Simulation summary

monoclinic Fe2La4OsRhSi8 (Cm, No. 8), (001)-plane biaxial strain: +1.5% by r2SCAN -> length of lattice vector a 8.591 Å, b lattice parameter 8.309 Å, unit-cell edge length c 8.755 Å, mass density 6.496 g/cm^3, avg. NN distance r_NN 2.575 Å, minimum first-shell distance around Rh 2.347 Å
trigonal In6S3Se2Te (P3m1, No. 156), -2% axial strain in the [11-20] direction by HSE06+D3 -> length of lattice vector a 3.997 Å, unit-cell edge length c 25.66 Å, mass density 5.076 g/cm^3, avg. NN distance r_NN 2.603 Å, minimum first-shell distance around In 2.535 Å, longest In–neighbour distance in the first coordination sphere 2.797 Å
MnNi5Fe2 (I4/mmm), -2% biaxial strain in the (001) plane by PBEsol -> length of lattice vector a 3.438 Å, unit-cell edge length c 14.36 Å, mass density 9.002 g/cm^3, avg. NN distance r_NN 2.431 Å, minimum first-shell distance around Ni 2.431 Å, longest Ni–neighbour distance in the first coordination sphere 2.497 Å
trigonal Hf5Se9Te (P3m1, No. 156) by r²SCAN+D3(BJ) -> length of lattice vector a 3.763 Å, unit-cell edge length c 31.33 Å, mass density 7.481 g/cm^3, avg. NN distance r_NN 2.676 Å, minimum first-shell distance around Hf 2.640 Å, longest Hf–neighbour distance in the first coordination sphere 2.865 Å
monoclinic C2Ge10SiSn3 (Cm, No. 8), +3.6% axial strain in the [010] direction by r2SCAN -> length of lattice vector a 13.47 Å, b lattice parameter 8.116 Å, unit-cell edge length c 7.867 Å, mass density 5.370 g/cm^3, avg. NN distance r_NN 2.274 Å, minimum first-shell distance around Si 2.018 Å
Ga4Al2As3Sb3 (P3m1) by r2SCAN -> length of lattice vector a 4.184 Å, unit-cell edge length c 20.53 Å, mass density 4.924 g/cm^3, avg. NN distance r_NN 2.519 Å
Cr4Al11 (P-1) by PBEsol -> length of lattice vector a 5.038 Å, b lattice parameter 5.096 Å, unit-cell edge length c 8.878 Å, mass density 3.883 g/cm^3, avg. NN distance r_NN 2.497 Å, minimum first-shell distance around Al 2.445 Å
orthorhombic Ni5Ru3 (Cmmm, No. 65) by r2SCAN -> length of lattice vector a 7.202 Å, b lattice parameter 7.218 Å, unit-cell edge length c 3.600 Å, mass density 10.59 g/cm^3, avg. NN distance r_NN 2.534 Å
monoclinic Cu2GeSe3 (Cc, No. 9), +1% axial strain in the [100] direction by PBEsol -> length of lattice vector a 6.825 Å, b lattice parameter 11.72 Å, unit-cell edge length c 6.814 Å, mass density 5.657 g/cm^3, avg. NN distance r_NN 2.379 Å, minimum first-shell distance around Se 2.373 Å [experiment: Cu2GeSe3 (Cc): a = 6.77, b = 11.862, c = 6.771 Å (single crystal, 293 K, single-crystal X-ray diffraction, on the paper's own axes); unstrained Cu2GeSe3 (diamond type): density 5.65 g/cm³ (calculated from lattice constant)]
tetragonal Ag2CrPt9 (P4/mmm, No. 123), nonmagnetic calculation by PBEsol -> length of lattice vector a 3.898 Å, unit-cell edge length c 11.76 Å, mass density 18.81 g/cm^3, avg. NN distance r_NN 2.718 Å
orthorhombic Cu2La2O5 (Pbam, No. 55), (100)-plane biaxial strain: +1.6% by r2SCAN -> length of lattice vector a 5.350 Å, b lattice parameter 10.67 Å, unit-cell edge length c 3.957 Å, mass density 7.129 g/cm^3, avg. NN distance r_NN 2.035 Å, minimum first-shell distance around Cu 1.890 Å [experiment: Cu2La2O5 (Pbam): a = 5.549, b = 10.477, c = 3.88 Å (diffraction, on the paper's own axes)]
orthorhombic Cu6GaSb (Pmm2, No. 25), under 5 GPa by r2SCAN -> length of lattice vector a 4.175 Å, b lattice parameter 5.401 Å, unit-cell edge length c 4.555 Å, mass density 9.258 g/cm^3, avg. NN distance r_NN 2.553 Å, minimum first-shell distance around Ga 2.554 Å
orthorhombic Co5Ga3 (Cmmm, No. 65) by PBEsol -> length of lattice vector a 5.749 Å, b lattice parameter 7.917 Å, unit-cell edge length c 3.944 Å, mass density 9.321 g/cm^3, avg. NN distance r_NN 2.417 Å
monoclinic AlLaNi (C2/m, No. 12) by r2SCAN -> length of lattice vector a 11.40 Å, b lattice parameter 4.349 Å, unit-cell edge length c 5.152 Å, mass density 5.955 g/cm^3, avg. NN distance r_NN 2.529 Å, β (conventional cell) 101.2 degrees
tetragonal Cd4S3Se2Sn (I4/mmm, No. 139), under 1 GPa by r2SCAN -> length of lattice vector a 3.962 Å, unit-cell edge length c 27.98 Å, mass density 6.219 g/cm^3, avg. NN distance r_NN 2.726 Å, mean distance d_avg of the 6 nearest atoms from the Cd site 2.791 Å
monoclinic NaS2Sb (C2/m, No. 12), (001)-plane biaxial strain: +3% by r2SCAN -> length of lattice vector a 13.10 Å, b lattice parameter 5.716 Å, unit-cell edge length c 5.855 Å, mass density 3.560 g/cm^3, avg. NN distance r_NN 2.575 Å, minimum first-shell distance around Sb 2.405 Å [experiment: unstrained NaS2Sb (β, NaCl type, high-temperature modification, Fm-3m): density 3.54 g/cm³ (directly measured, not X-ray density)]
2H-S2W by r²SCAN+rVV10 -> length of lattice vector a 3.173 Å, unit-cell edge length c 12.48 Å, mass density 7.566 g/cm^3, avg. NN distance r_NN 2.409 Å, shortest W–X distance (X any atom) 2.409 Å [experiment: a = 3.155, c = 12.35 Å (hexagonal), density 7.51 g/cm³]
Hf3TaSiGe (C2) by r2SCAN -> length of lattice vector a 5.212 Å, b lattice parameter 9.211 Å, unit-cell edge length c 5.216 Å, mass density 12.50 g/cm^3, avg. NN distance r_NN 2.705 Å
Ga2NAs (R3m), +0.8% biaxial strain in the (0001) plane by r2SCAN -> length of lattice vector a 3.623 Å, unit-cell edge length c 17.92 Å, mass density 5.585 g/cm^3, avg. NN distance r_NN 2.100 Å, minimum first-shell distance around N 1.951 Å, longest N–neighbour distance in the first coordination sphere 2.158 Å
orthorhombic BrCN (Pmmn, No. 59), (010)-plane biaxial strain: +1.6% by HSE06+D3 -> length of lattice vector a 4.209 Å, b lattice parameter 5.945 Å, unit-cell edge length c 5.832 Å, mass density 2.411 g/cm^3, avg. NN distance r_NN 1.364 Å, minimum first-shell distance around N 1.157 Å [experiment: unstrained BrCN (Pmmn): density 2.015 g/cm³ (293 K)]
IrCo3Al4 (P4/mmm) by r2SCAN -> length of lattice vector a 2.878 Å, unit-cell edge length c 11.43 Å, mass density 8.362 g/cm^3, avg. NN distance r_NN 2.474 Å
triclinic MgPb3S2SeTe (P1, No. 1), under 1 GPa by HSE06 -> length of lattice vector a 7.371 Å, b lattice parameter 8.403 Å, unit-cell edge length c 8.492 Å, mass density 7.085 g/cm^3, avg. NN distance r_NN 2.768 Å, minimum first-shell distance around Te 2.868 Å
Ni3P-type GeTa3, (001)-plane biaxial strain: +3% by r2SCAN -> length of lattice vector a 10.67 Å, unit-cell edge length c 5.062 Å, mass density 14.19 g/cm^3, avg. NN distance r_NN 2.638 Å, minimum first-shell distance around Ge 2.618 Å, longest Ge–neighbour distance in the first coordination sphere 2.978 Å [experiment: unstrained GeTa3 (Fe3P type, I-4): density 14.83 g/cm³ (X-ray density, X-ray powder diffraction); unstrained GeTa3 (high-temperature, Fe3P type, I-4): a = 10.36, c = 5.16 Å]
TiAu2 (I4/mmm) by PBEsol -> length of lattice vector a 3.413 Å, unit-cell edge length c 8.457 Å, mass density 14.89 g/cm^3, avg. NN distance r_NN 2.788 Å, minimum first-shell distance around Au 2.788 Å, longest Au–neighbour distance in the first coordination sphere 2.833 Å [experiment: a = 3.419 Å]
orthorhombic NiO3Sc (Pnma, No. 62), nonmagnetic calculation by r2SCAN -> length of lattice vector a 5.364 Å, b lattice parameter 7.112 Å, unit-cell edge length c 4.961 Å, mass density 5.322 g/cm^3, avg. NN distance r_NN 1.948 Å
monoclinic C10H8N6 (P2_1, No. 4) by HSE06+D3 -> length of lattice vector a 5.498 Å, b lattice parameter 8.990 Å, unit-cell edge length c 10.23 Å, mass density 1.397 g/cm^3, avg. NN distance r_NN 1.162 Å, β (conventional cell) 93.69 degrees [experiment: a = 5.541, b = 8.931, c = 10.292 Å (single crystal, 172 K, single-crystal X-ray diffraction, on the paper's own axes)]
rhombohedral C4Ge3Si3 (R3m, No. 160) by r2SCAN -> length of lattice vector a 2.919 Å, unit-cell edge length c 54.00 Å, mass density 4.378 g/cm^3, avg. NN distance r_NN 1.978 Å
Mo6Ni7 (R-3m), +1% uniaxial strain along [1-100] by r2SCAN -> length of lattice vector a 4.748 Å, unit-cell edge length c 25.52 Å, mass density 9.939 g/cm^3, avg. NN distance r_NN 2.454 Å, minimum first-shell distance around Mo 2.411 Å, longest Mo–neighbour distance in the first coordination sphere 3.019 Å
monoclinic Cd4GeO8Si (P2/m, No. 10) by HSE06 -> length of lattice vector a 5.468 Å, b lattice parameter 2.974 Å, unit-cell edge length c 9.642 Å, mass density 7.185 g/cm^3, avg. NN distance r_NN 1.974 Å, β (conventional cell) 90.56 degrees
TiPtGe (P4/nmm), +0.75% biaxial strain in the (001) plane by r2SCAN -> length of lattice vector a 4.438 Å, unit-cell edge length c 5.677 Å, mass density 9.374 g/cm^3, avg. NN distance r_NN 2.613 Å, minimum first-shell distance around Ti 2.565 Å, longest Ti–neighbour distance in the first coordination sphere 3.138 Å
monoclinic Cl3CsIIn2Tl (Pm, No. 6) by PBEsol (remark: doubtful) -> length of lattice vector a 7.701 Å
monoclinic Co7Nb2 (C2/m, No. 12), (100)-plane biaxial strain: -0.8% by PBEsol -> length of lattice vector a 4.536 Å, b lattice parameter 7.896 Å, unit-cell edge length c 6.022 Å, mass density 9.572 g/cm^3, avg. NN distance r_NN 2.374 Å, minimum first-shell distance around Co 2.268 Å [experiment: Co7Nb2 (C2/m): a = 4.587, b = 8.151, c = 6.222 Å (synchrotron powder X-ray diffraction, on the paper's own axes)]